{"formula": "Pd4SiGe3", "sg": "I4mm", "case": "-2.4% uniaxial strain along [100]", "xc": "WC", "density of states N(E) averaged over approximately EF ± 0.2 eV [states/eV per atom]": 0.275, "E(ε) − E(0) [meV/atom]": 6.092, "uniaxial stress σ (positive in tension) [GPa]": -5.539}
{"formula": "CuSn₂ZnO₄", "sg": "P4mm, tetragonal", "case": "at 2 GPa", "xc": "r2SCAN meta-GGA", "density of states N(E) averaged over approximately EF ± 0.2 eV [states/eV per atom]": 0.204}
{"formula": "Fe2CoPdNi4", "sg": "Pmmm", "xc": "optB88-vdW", "density of states N(E) averaged over approximately EF ± 0.2 eV [states/eV per atom]": 0.678, "spin polarization P close to the Fermi level [%]": -52.62, "maximum atom-resolved spin moment [μB]": 2.806}
{"formula": "FeCoNi₂", "sg": "R-3m, rhombohedral", "case": "-1.5% biaxial strain in the (0001) plane, other dimensions held", "xc": "AM05", "density of states N(E) averaged over approximately EF ± 0.2 eV [states/eV per atom]": 1.054, "mean Fermi velocity ⟨vF⟩ [10⁵ m/s]": 3.077, "spin polarization P close to the Fermi level [%]": -59.63, "maximum atom-resolved spin moment [μB]": 2.253, "E(ε) − E(0) [meV/atom]": 8.357, "average in-plane normal stress (+ tensile, − compressive) [GPa]": -8.722}
{"formula": "Ba₂HfReO₆", "sg": "P4/mmm, tetragonal", "xc": "DFT-LDA", "density of states N(E) averaged over approximately EF ± 0.2 eV [states/eV per atom]": 0.260}
{"formula": "TaOTe", "sg": "Cmmm", "xc": "r2SCAN meta-GGA", "density of states N(E) averaged over approximately EF ± 0.2 eV [states/eV per atom]": 0.533}
{"formula": "CoSnH₃", "sg": "Cmcm, orthorhombic", "xc": "DFT-LDA", "density of states N(E) averaged over approximately EF ± 0.2 eV [states/eV per atom]": 0.351}
{"formula": "PtPdSi2", "sg": "Pmn21", "case": "+3.38% shear strain between [001] and [100]", "xc": "DFT (PBEsol)", "density of states N(E) averaged over approximately EF ± 0.2 eV [states/eV per atom]": 0.237, "E(ε) − E(0) [meV/atom]": 4.788, "shearing stress [GPa]": 3.068}
{"formula": "ZrTiH2", "sg": "Pmmm", "case": "+2% biaxial strain in the (010) plane", "xc": "DFT (PBE)", "density of states N(E) averaged over approximately EF ± 0.2 eV [states/eV per atom]": 0.601, "mean Fermi velocity ⟨vF⟩ [10⁵ m/s]": 2.682, "E(ε) − E(0) [meV/atom]": 6.190, "average in-plane normal stress (+ tensile, − compressive) [GPa]": 4.267}
{"formula": "AlB2-type TaB2", "sg": "P6/mmm", "xc": "DFT (PBEsol)", "density of states N(E) averaged over approximately EF ± 0.2 eV [states/eV per atom]": 0.320, "mean Fermi velocity ⟨vF⟩ [10⁵ m/s]": 8.924, "polycrystalline shear modulus in the Voigt-Reuss-Hill approximation [GPa]": 210.4, "modulus of elasticity (Hill average) [GPa]": 517.7, "c11 [GPa]": 620.5, "c12 [GPa]": 159.8, "experiment": "shear modulus 228 GPa (powder), Young's modulus 550 GPa"}
{"formula": "CrNbCN", "sg": "P4/mmm", "xc": "DFT (PBE)", "remark": "not the ground state", "density of states N(E) averaged over approximately EF ± 0.2 eV [states/eV per atom]": 0.375, "mean Fermi velocity ⟨vF⟩ [10⁵ m/s]": 5.193, "spin polarization P close to the Fermi level [%]": 5.63, "maximum atom-resolved spin moment [μB]": 2.217, "direction-averaged Drude plasma frequency [eV]": 5.552, "ħω_p,ab [eV]": 5.560}
{"formula": "Hf₄W₃", "sg": "Imm2, orthorhombic", "xc": "r2SCAN+rVV10", "density of states N(E) averaged over approximately EF ± 0.2 eV [states/eV per atom]": 0.952}
{"formula": "NbCrGe", "sg": "P-62m, hexagonal", "xc": "TPSS", "density of states N(E) averaged over approximately EF ± 0.2 eV [states/eV per atom]": 0.562}
{"formula": "Sr2NbZrO6", "sg": "P4/mmm", "case": "at 5 GPa", "xc": "AM05", "density of states N(E) averaged over approximately EF ± 0.2 eV [states/eV per atom]": 0.201}
{"formula": "CuSnAl", "sg": "Fmmm, orthorhombic", "xc": "DFT (PBE)", "density of states N(E) averaged over approximately EF ± 0.2 eV [states/eV per atom]": 0.391}
{"formula": "β1-trinickel silicide", "xc": "DFT-LDA", "remark": "doubtful", "density of states N(E) averaged over approximately EF ± 0.2 eV [states/eV per atom]": 0.444}